Computed values

Zn2SnGeO6 in R3, no. 146, -0.75% biaxial strain in the (10-10) plane
functional: DFT (PBE)
theoretical smallest direct gap: 1.432 eV

cubic dimagnesium stannide, at 2 GPa
functional: LDA+SOC
density of states N(E) averaged over approximately EF ± 0.2 eV: 0.092 states/eV per atom

In2AlP2As in Imm2, no. 44, -3% uniaxial strain along [010], other dimensions held
functional: DFT (PBEsol)
theoretical energy gap: 1.0 eV

W2MoO9 in Cmmm, +2.25% shear strain between [001] and [010]
functional: DFT (PBEsol)
remark: doubtful: the gap is so narrow that the bands may be inverted
orientationally averaged effective hole mass (harmonic average): 1.848 m0

TiPtS2Se2 in P2/m
functional: PBE+D3(BJ)
bulk modulus B: 42 GPa

MgZn3S2Se2 in P3m1, -1.5% uniaxial strain along [0001]
functional: MACE-MPA-0 (machine-learned potential)
volume: 23 Å^3/atom

Na2Au in I4/mcm, no. 140
functional: r2SCAN meta-GGA
density of states N(E) averaged over approximately EF ± 0.2 eV: 0.279 states/eV per atom

B2 TiRu in Pm-3m, at 7.5 GPa
functional: DFT (PBEsol)
volume: 14 Å^3/atom
experiment: TiRu (Pm-3m) at ambient pressure: volume 14.47 Å³/atom (diffraction)

ZrVHg in I4mm, no. 107
functional: DFT (PBEsol)
enthalpy of formation: 0.1 eV per atom

TaTi3Si3Ge in Pm, no. 6
functional: LAK
remark: doubtful: it includes the strain energy of another functional's geometry
enthalpy of formation: -0.6 eV per atom

Ge2Sb2S2Te3 in Cm, no. 8
functional: r2SCAN meta-GGA
cell length a: 13.30 Å
lattice parameter b: 5.925 Å
c-axis lattice parameter: 9.509 Å
D_calc: 5.119 g/cm^3
⟨dNN⟩: 2.601 Å
β (conventional cell): 133.7 degrees

Pd2In3Al in Cmmm
functional: AM05
enthalpy of formation: -0.4 eV per atom

K2PdC2 in P-3m1, +2.4% uniaxial strain along [0001]
functional: DFT (PBE)
cell length a: 5.141 Å
c-axis lattice parameter: 5.412 Å
D_calc: 2.797 g/cm^3
⟨dNN⟩: 2.133 Å
minimum first-shell distance around C: 1.279 Å
longest C–X distance (X = first-shell neighbor): 1.279 Å
experiment: unstrained K2PdC2 (P-3m1): a = 5.109 Å (295 K, synchrotron powder diffraction)

lithium indate (LiInO2) in P6_3/mmc, no. 194
functional: revPBE
effective mass of electrons: 0.33 m0

Ba2SnSi2O8 in P4bm, no. 100
functional: DFT-LDA
volume: 15 Å^3/atom

Ge2Ta2O7 in Fd-3m
functional: MACE-MPA-0 (machine-learned potential)
remark: without LO-TO splitting
ω_max(Γ): 857 cm⁻¹

RuRh in C2, at 4 GPa
functional: DFT (PBEsol)
volume: 13 Å^3/atom

SrCaSn2O6 in P4/mmm, no. 123
functional: SevenNet-0 (machine-learned potential)
enthalpy of formation: -2.2 eV per atom

Zn4S3O in Cm, no. 8, +2.4% biaxial strain in the (010) plane
functional: PBE+D3(BJ)
volume: 18 Å^3/atom

PtCoSi2 in P4/mmm, no. 123
functional: DFT (PBEsol)
density of states N(E) averaged over approximately EF ± 0.2 eV: 0.607 states/eV per atom
⟨vF⟩: 5.118 10⁵ m/s
direction-averaged Drude plasma frequency: 6.791 eV
ħω_p,ab: 6.877 eV
c-axis unscreened plasma energy: 6.616 eV
bulk resistivity × MFP, directional mean: 6.992 10⁻¹⁶ Ω m²

Sr6N2BiAs in Fm-3m, no. 225
functional: r2SCAN meta-GGA
VRH shear modulus G: 41.44 GPa
Young's modulus (Voigt–Reuss–Hill average): 97.38 GPa
stiffness matrix element C11: 111.4 GPa
stiffness matrix element C12: 19.20 GPa
stiffness matrix element C44: 38.61 GPa

CuAu-I Ga0.5Al0.5As
functional: HSE06@PBE
theoretical smallest direct gap: 1.572 eV

Ga2AlPAs2 in C2, +1.5% biaxial strain in the (001) plane
functional: DFT (PBEsol)
longest As–X distance (X = first-shell neighbor): 2.467 Å
lattice strain perpendicular to the (001) planes: -1.430 %

Ge2SiC in P-4m2, -2% biaxial strain in the (001) plane
functional: PET-MAD-S 1.6 (machine-learned potential)
E_strain: 7.373 meV/atom
average of the two in-plane principal stresses (tension taken as positive): -3.698 GPa

ordered Ge0.75Si0.25O2 in P2, no. 3, -2.25% biaxial strain in the (100) plane, other dimensions held
functional: DFT (PBEsol)
theoretical smallest direct gap: 3.333 eV

PdAuAg6 in P4/mmm, no. 123
functional: SevenNet-0 (machine-learned potential)
VRH shear modulus G: 17.83 GPa
Young's modulus (Voigt–Reuss–Hill average): 50.52 GPa
stiffness matrix element C11: 116.3 GPa
stiffness matrix element C12: 93.19 GPa
stiffness matrix element C13: 93.64 GPa
stiffness matrix element C33: 115.7 GPa

GaBiO2Te in I4mm, no. 107
functional: DFT-LDA
theoretical energy gap: 0.0 eV

SnGe4SeTe4 in Cm, no. 8
functional: PET-OMAD-S (machine-learned potential)
enthalpy of formation: -0.2 eV per atom

Ga3Te2Se, ultrathin sheet
functional: PBE0@PBE
remark: doubtful
electron affinity (EA): 3.2 eV

Ge2BiSb3Te8 in Cm, +3% uniaxial strain along [010], other dimensions held
functional: r2SCAN meta-GGA
E_strain: 5.099 meV/atom

Li2PdO2 in Immm, no. 71, -1.5% uniaxial strain along [010]
functional: MACE-MPA-0 (machine-learned potential)
E_strain: 0.889 meV/atom
uniaxial stress σ (positive in tension): -1.762 GPa

In2AuSb3 in P-3m1, no. 164
functional: SevenNet-l3i5 (machine-learned potential)
enthalpy of formation: 0.0 eV per atom